DFT results

crystal  space group  case  functional  average volume per atom [Å^3/atom]  measured
C₅H₅Br₂N  Pca2₁, #29  at 1.5 GPa  r2SCAN+rVV10  12  C5H5Br2N (Pca21) at ambient pressure: volume = 13.58 Å³/atom (297 K, diffraction)
Nb2MnAu9  P4/mmm  -  GGA-PBEsol  17  -